Calculated properties

We ran PBEsol on MnFe5CoGe (space group P2/m) (P2/m order with 32% unlike pairs) and found that its mean atomic volume is 11.2 Å³/atom.

We ran PET-OMat-S (machine-learned potential) on Ni2InSn3 (space group P-4m2) and found that its mean atomic volume is 20.4 Å³/atom.

We ran PBEsol on TaPt2Ni (space group I4/mmm) (+1% uniaxial strain along [001]) and found that its mean atomic volume is 14.3 Å³/atom.

We ran PBEsol on TiMoCN (space group R3m) (at 3 GPa) and found that its mean atomic volume is 9.7 Å³/atom.

When HfSTe (space group R-3m) is calculated with rev-vdW-DF2, the mean atomic volume is 26.3 Å³/atom.

When Mn4Rh4CuIr3Si4 (space group P-43m) is calculated with MACE-MPA-0 (machine-learned potential), the mean atomic volume is 13.3 Å³/atom.

We ran r2SCAN on Ba2LaTaO6 (space group C2/m) (+1% uniaxial strain along [100]) and found that its mean atomic volume is 16.3 Å³/atom.

When chalcopyrite CuAlTe2 (-3% biaxial strain in the (001) plane) is calculated with HSE06, the mean atomic volume is 26.8 Å³/atom.

We ran r2SCAN on HfMo2Si3C6 (space group P3m1) and found that its mean atomic volume is 12.0 Å³/atom.

When stannite Cu2ZnGeSe4 (space group I-42m) (+2% biaxial strain in the (100) plane) is calculated with CAM-B3LYP, the mean atomic volume is 22.7 Å³/atom. As measured, unstrained Cu2ZnGeSe4 (I-42m) has a volume of 21.73 Å³/atom (diffraction).

When Cu4ZnCdGe2S2Se6 (space group Cm) (at 1.5 GPa) is calculated with PBEsol, the mean atomic volume is 20.8 Å³/atom.

When Zr9Pd11 (space group I4/m) (at 8 GPa) is calculated with SevenNet-0 (machine-learned potential), the mean atomic volume is 17.8 Å³/atom.